First-principles data

Task: estimate the HSE06 result for the (010) SnSeTe surface (Pnma) (film thickness 8.1 Å).
Answer: calculated smallest direct gap 1.045 eV

Q: What does HSE06 give for the (11$\bar{2}$0) strontium telluride surface (P6$_3$/mmc) (film thickness 11.5 Å)?
A: The calculated smallest direct gap is 2.601 eV.
Experimentally, bulk SrTe (Fm-3m) has a smallest direct gap of 3.6 eV (optical spectroscopy).

Task: estimate the PBEsol result for the (010) B$_4$PAs$_2$Sb surface (Cm) (film thickness 3.4 Å).
Answer: calculated smallest direct gap 1.333 eV

Task: estimate the HSE06 result for CuBiS2 (R-3m).
Answer: calculated smallest direct gap 2.435 eV
Experimentally, CuBiS2 (Pnma) has a band gap of 1.65 eV (approximate value).

Q: What does HSEsol give for TlCuTiTe$_3$ (P2$_1$/m)?
A: The calculated smallest direct gap is 0.636 eV.

Q: What does r²SCAN give for the (010) surface of Ag2HgSiSe3Te (Cm) (4.2 Å film)?
A: The calculated smallest direct gap is 1.756 eV.

Q: What does HSE12 give for the (110) surface of Zn2OS (I-42d) (7.0 Å film)?
A: The calculated smallest direct gap is 3.383 eV.

Q: What does r²SCAN+SOC give for the (100) CdC$_4$N$_2$H$_4$Cl$_2$ surface (C2/m) (film thickness 17.3 Å)?
A: The calculated smallest direct gap is 2.923 eV.

Q: What does PBEsol give for Zn$_3$S$_2$Se (P3m1)?
A: The calculated smallest direct gap is 1.498 eV.

Task: estimate the HSE12s result for the (11-20) surface of SrInAlGe2 (P3m1) (6.5 Å film) (remark: doubtful: the gap is so narrow that the bands may be crossed or inverted).
Answer: calculated smallest direct gap 0.147 eV

Q: What does HISS+SOC give for the (11$\bar{2}$0) Cd$_4$HgS$_4$Se surface (R3m) (film thickness 8.3 Å)?
A: The calculated smallest direct gap is 2.640 eV.

Q: What does HSE06 give for the (110) RbCl$_2$F surface (P4/mmm) (film thickness 11.2 Å)?
A: The calculated smallest direct gap is 4.266 eV.

Q: What does LDA give for a two-dimensional structure of W$_5$S$_7$Se$_3$ (Cm) (1-layer)?
A: The calculated smallest direct gap is 1.788 eV.
When WS1.4Se0.6 (alloy, P63/mmc) is measured, the optical gap is 1.81 eV (1 layer, micro-photoluminescence peak).

Task: estimate the HSE12s result for a sheet of Ga6Te3SeS2 (Cm) (1 layer).
Answer: calculated smallest direct gap 2.522 eV

Task: estimate the HSE06@PBE result for a two-dimensional structure of SnGeSSe (P2$_1$/m) (1-layer).
Answer: calculated smallest direct gap 1.820 eV

Q: What does sX-LDA give for the (110) Ba$_2$Ti$_3$Se$_8$ surface (C2/m) (film thickness 6.6 Å)?
A: The calculated smallest direct gap is 1.234 eV.

Task: estimate the HSE06 result for the (11$\bar{2}$0) Hg$_2$ZnTe$_3$ surface (P3m1) (film thickness 6.7 Å).
Answer: calculated smallest direct gap 1.702 eV

Task: estimate the HISS result for the (100) MgZn$_2$S$_3$ surface (Cmc2$_1$) (film thickness 17.4 Å).
Answer: calculated smallest direct gap 4.472 eV

Q: What does r²SCAN give for Rb$_2$KRhF$_6$ (Fm$\bar{3}$m)?
A: The calculated smallest direct gap is 2.821 eV.

Task: estimate the LDA result for the (001) tetragonal yttrium niobate surface (film thickness 8.2 Å).
Answer: calculated smallest direct gap 3.912 eV
In experiments on bulk YNbO4 (C2/c), the band gap is 4.1 eV.

Q: What does r²SCAN give for the (010) Pb$_4$SnSSe$_4$ surface (C2/m) (film thickness 4.3 Å)?
A: The calculated smallest direct gap is 1.728 eV.

Q: What does sX-LDA give for the (001) MgCuP surface (P4/nmm) (film thickness 18.3 Å)?
A: The calculated smallest direct gap is 0.671 eV.

Q: What does HSE06 give for Al$_4$GaP$_3$As$_2$ (Cm)?
A: The calculated smallest direct gap is 1.894 eV.

Q: What does AM05 give for CsRb$_3$Au$_4$ (R$\bar{3}$m)?
A: The calculated smallest direct gap is 1.691 eV.